AlAsIn2P2 (P3m1, #156) (-3% (0001) biaxial strain) was studied in M06, where its calculated smallest direct gap equals 2.217 eV.
Tl2ZrF6 (P-3m1) was studied in HISS, where its calculated smallest direct gap equals 6.678 eV.
Within MGGAC, Ga3BP3As (Amm2) (on the lattice of Ga3BP3Sb) is found to have a calculated smallest direct gap of 1.616 eV.
zinc zirconate (R-3, #148) (in the ZnTiO3 lattice) was studied in r²SCAN, where its calculated smallest direct gap equals 4.365 eV.
Within HSE06, Au3GaIn2O6 (C2/m, #12) is found to have a calculated smallest direct gap of 1.203 eV.
Within B1WC, LiNaO4SiSr (I-4, #82) is found to have a calculated smallest direct gap of 6.535 eV.
BaBiO6SrTa (Cm, #8) was studied in HSE06, where its calculated smallest direct gap equals 3.793 eV.
Within r²SCAN, Al2GaP3 (I-4m2, #119) (+1% (001) biaxial strain) is found to have a calculated smallest direct gap of 2.035 eV.
AgGaMg2O4 (I-42m, #121) (sheared by +2.25% between the [001] and [100] axes) was studied in DD-PBE0, where its calculated smallest direct gap equals 3.828 eV.
Within HISS, ilmenite-type zinc metasilicate (at 5 gigapascals) is found to have a calculated smallest direct gap of 7.684 eV.
Within r²SCAN, Mg4S2SeTe (Amm2, #38) is found to have a calculated smallest direct gap of 2.235 eV.
Within HISS, Al2Cd2S6Zn (P1, #1) is found to have a calculated smallest direct gap of 3.823 eV.
Within DD-PBE0, potassium hexafluoroarsenate(V) (R-3, #148) (uniaxially strained by -1.5% along [0001]) is found to have a calculated smallest direct gap of 12.41 eV.
Within M05-2X, STe5Zn6 (Cm, #8) (+1% (001) biaxial strain) is found to have a calculated smallest direct gap of 4.181 eV.
CuGaHg2Se4 (I-4, #82) (sheared by +1.5% between the [110] and [001] axes) was studied in HSE06, where its calculated smallest direct gap equals 0.444 eV.
Within vdW-DF-cx, rhombohedral barium metatitanate (at 16 gigapascals) is found to have a calculated smallest direct gap of 1.966 eV. When BaTiO3 (tetragonal, P4mm) at ambient pressure is measured, the smallest direct gap is 3.13 eV (single crystal, 298 K, from k^2 extrapolation, optical absorption edge).
Within HSE06, BaBiO6V (P312, #149) is found to have a calculated smallest direct gap of 2.351 eV.
Within B1WC, YSc2In3Te6 (C2/m) (remark: doubtful) is found to have a calculated smallest direct gap of 0.749 eV.
antifluorite dicalcium stannide (uniaxially strained by +2% along [001]) was studied in HSE06, where its calculated smallest direct gap equals 1.153 eV. Experimentally, unstrained Ca2Sn (Pnma) has a band gap of 0.9 eV (298 K).
Within HSE06, aluminium monoxycarbide (R-3m, #166) (at 3 gigapascals) is found to have a calculated smallest direct gap of 1.825 eV.
Within HSE06, orthorhombic indium(II) sulfide is found to have a calculated smallest direct gap of 2.344 eV. In experiments on it, the smallest direct gap is 2.58 eV (orthorhombic, single crystal, 10 K, optical absorption).
CsNbCl6 (R-3m) was studied in DD-r2SCANH, where its calculated smallest direct gap equals 4.777 eV.
Within HSE06, rubidium hexafluorotantalate(V) (Fm-3m, #225) (uniaxially strained by +1% along [001]) is found to have a calculated smallest direct gap of 8.797 eV.
Within AM05, Y4GaAs5 (Imm2) is found to have a calculated smallest direct gap of 1.304 eV.
ScAlN2 (R-3m) (-2.4% uniaxial strain along [11-20], other dimensions held) was studied in HSE06, where its calculated smallest direct gap equals 3.831 eV.
caesium hexachloroantimonate (R-3, #148) (+1.2% (0001) biaxial strain) was studied in HSE06, where its calculated smallest direct gap equals 3.416 eV.
Al6InP7 (R3m, #160) was studied in HSE03, where its calculated smallest direct gap equals 2.647 eV.
Within B3PW91, copper(I) tetrathiophosphate (Pmn21, #31) (+0.8% (001) biaxial strain) is found to have a calculated smallest direct gap of 2.639 eV.
Within r²SCAN, barium carbonate (R3m, #160) (-1% (0001) biaxial strain) is found to have a calculated smallest direct gap of 5.290 eV.
Mg3Se2Te (Imm2, #44) was studied in HSE06, where its calculated smallest direct gap equals 2.982 eV and its hole mass (harmonic mean over directions) equals 0.701 m_e.
Within HSE06, Li2BaCaSb2 (P-3m1) (on the lattice of Li2BaCaAs2) is found to have a calculated smallest direct gap of 0.955 eV.
GaMgSe2Te2Tl (C2, #5) was studied in HSE06, where its calculated smallest direct gap equals 1.298 eV.